{"compound": "Mg2CdTe3", "space_group": "Pnnm", "method": "r²SCAN+rVV10", "volume [Å³ per atom]": 34.1}
{"compound": "potassium silver telluride (KAgTe)", "space_group": "P63/mmc", "method": "r²SCAN+rVV10", "volume [Å³ per atom]": 30.7}
{"compound": "tungsten oxide (WO3)", "space_group": "Pnma", "method": "HSE06", "volume [Å³ per atom]": 13.8, "experimental value": "WO3 (P21/c): volume 13.22 Å³/atom (diffraction)"}
{"compound": "Ga24NbB7N32", "space_group": "P1", "method": "HSE06", "volume [Å³ per atom]": 10.5}
{"compound": "CsSiTe2", "space_group": "I-42m", "method": "r2SCAN", "volume [Å³ per atom]": 54.1}
{"compound": "intermetallic Ir2MnGa", "space_group": "Fm-3m", "method": "r2SCAN", "volume [Å³ per atom]": 13.9}
{"compound": "TlRaBiTeO6", "space_group": "F-43m", "method": "r²SCAN+rVV10", "volume [Å³ per atom]": 15.5}
{"compound": "lithium hafnium nitride (Li2HfN2)", "space_group": "P63/mmc", "method": "r2SCAN", "volume [Å³ per atom]": 9.9}
{"compound": "intermetallic Li16Ba6Pd7", "space_group": "Fm-3m", "method": "r2SCAN", "volume [Å³ per atom]": 22.2}
{"compound": "Rb2CuFeF6", "space_group": "Fm-3m", "method": "r²SCAN+U", "volume [Å³ per atom]": 14.4}
{"compound": "PtSeCl", "space_group": "Pmmn", "method": "rev-vdW-DF2", "volume [Å³ per atom]": 22.3}
{"compound": "Zr7SiAs6", "space_group": "R-3", "method": "r2SCAN", "volume [Å³ per atom]": 20.3}